Computed values

| Crystal | Space group | System | Method | Remark | Result | experiment |
|---|---|---|---|---|---|---|
| Cd1 Ga2 Se2 | R-3m, #166 | (0001)-oriented surface | band alignment in G0W0 (on r²SCAN's bands) | - | ionization energy (G0W0) 5.27 eV; electron affinity χ at the G_0W_0 level 4.27 eV; hole barrier height Φh from GaAs (G0W0, most stable facet) -0.46 eV; limiting band-offset barrier for carriers from GaAs (G₀W₀) -0.46 eV; G0W0 conduction band offset relative to GaAs for the most stable surface -0.10 eV | - |
| spinel MnFe2O4 | Fd-3m | - | HSE06 | - | calculated energy gap 1.64 eV | MnFe2O4 (Fd-3m): band gap = 1.5 eV (nanostructure, 6 nm, diffuse reflectance) |
| Ge1 La1 Pt1 | I41md, #109 | - | r²SCAN | - | net magnetization 0.00 μB per atom | - |
| Mg4 O5 Zn1 | C2/m, #12 | - | r²SCAN | - | formation enthalpy -2.71 eV per atom | - |
| Mn5Si3-type Zr5Si3 | P63/mcm | - | r²SCAN | - | elongation of the Wulff shape 1; flatness of the crystal's equilibrium form 1.14; surface area fraction of the dominant form on the equilibrium crystal shape 32 %; Wulff-shape surface energy Σγ_hkl A_hkl/ΣA_hkl 1.978 J m⁻²; E_form (5 nm NP) -0.571 eV per atom; Wulff crystal sphericity 0.96 | - |
| Al1 Ga2 In1 O6 | Cm, #8 | (010)-oriented surface | r²SCAN | - | γ_surf 1.61 J m⁻² | - |
| Na3Au2Pb | Fmm2 | - | r²SCAN | - | formation enthalpy -0.31 eV per atom | - |
| HfCuSiAs | P4/nmm | (112) surface | r²SCAN+rVV10 | - | E_vac − EF 4.51 eV | - |
| Ag32 S1 Se31 Zr8 | Cm, #8 | - | HSEsol | - | formation enthalpy -0.60 eV per atom | - |
| Sr2SnO4 | P42/ncm | - | HSE06 with spin-orbit coupling where it matters, at 300 K | - | density of states effective mass for electrons mde with the HSE06 hybrid functional 0.39 mₑ | - |
| B4 Nb2 Zr1 | Immm, #71 | - | r²SCAN | - | net magnetization 0.00 μB per atom | - |
| Ga16 Pb7 Se16 Te16 Zn1 | P1, #1 | - | HSEsol | - | calculated energy gap 1.78 eV | - |
| Au1 Ge1 Sc1 | P63mc, #186 | (20-23)-oriented surface | PBEsol | - | γ_surf 1.42 J m⁻² | - |
| Cs2 S1 Se1 | P21/c, #14 | - | r²SCAN | - | density ρ 3.58 g/cm³; decomposition energy (negative if stable) 27 meV/atom; cohesive energy 2.82 eV per atom | - |
| AuCu3-type ThSn3 | Pm-3m | - | r²SCAN+rVV10 | - | rigidity modulus 32 GPa; Young's modulus 84 GPa | - |
| Y4CoSe3 | Pm-3m | - | r²SCAN | - | density ρ 5.69 g/cm³; decomposition energy (negative if stable) 175 meV/atom; cohesive energy 5.01 eV per atom; density of states at the Fermi level 0.85 per eV per atom | - |
| Ba15 Sn8 Sr1 Te24 | P1, #1 | - | HSEsol | - | volume 39.1 Å³/atom | - |
| Te4 Ti1 Zr1 | P2/m, #10 | - | vdW-DF3-opt2 | - | net magnetization 0.00 μB per atom | - |
| ZnIn2SnO6 | R3 | - | HSE06 with spin-orbit coupling where it matters, at 300 K | - | hole density-of-states effective mass (HSE06) 13.60 mₑ | - |
| Co1 Ru7 | P-6m2, #187 | (0001)-oriented surface | r²SCAN | - | adsorption energy of the undissociated N2 molecule with the r²SCAN meta-GGA -0.72 eV | - |
| orthorhombic ZnGeN2 | - | - | HSE06 | - | net magnetization 0.00 μB per atom | - |
| Bi2 Pd2 Sr1 | P21/m, #11 | (100)-oriented surface | r²SCAN | on (100), with the saddle 0.68 eV below the gas | DFT-r2SCAN reaction barrier for H2S dissociation starting from the free molecule and clean surface 0.00 eV | - |
| tri-α-PbO2-type ZnTa2O6 | - | - | r²SCAN | - | volume 11.3 Å³/atom | volume = 11.32 Å³/atom (diffraction) |
| hcp Tc | P63/mmc | - | r²SCAN | - | volume 14.2 Å³/atom | volume = 14.30 Å³/atom (diffraction) |
| As1 Cu1 Te1 | C2/m, #12 | - | r²SCAN+rVV10 | - | volume 24.6 Å³/atom | - |
| Cu2 Os1 Sc8 | C2/m, #12 | - | r²SCAN | - | volume 20.3 Å³/atom | - |
| Ag1 Ga1 Se3 Zn1 | Cm, #8 | (010)-oriented surface | the study of adsorption in HSE06 (starting from r²SCAN's structures) | - | ΔE_ads(CO) at the HSE06 level -0.22 eV | - |
| Al1 Gd1 Si1 | I41md, #109 | - | r²SCAN | - | density ρ 5.70 g/cm³; decomposition energy (negative if stable) -42 meV/atom; cohesive energy 4.76 eV per atom; density of states at the Fermi level 0.08 per eV per atom | - |
| Gd2 O5 Zr1 | Cmcm, #63 | - | HSE06 | - | calculated energy gap 5.48 eV | - |
| Cl2 K4 S1 | I41/amd, #141 | - | DD-r²SCANH | - | calculated energy gap 5.16 eV | - |
| Al2 Sn1 Ti5 | I4/mmm, #139 | - | PBEsol | - | density ρ 5.15 g/cm³; decomposition energy (negative if stable) 5 meV/atom; density of states at the Fermi level 0.99 per eV per atom | - |
| La2 S1 Te2 | Pnma, #62 | - | r²SCAN+rVV10 | - | volume 30.7 Å³/atom | - |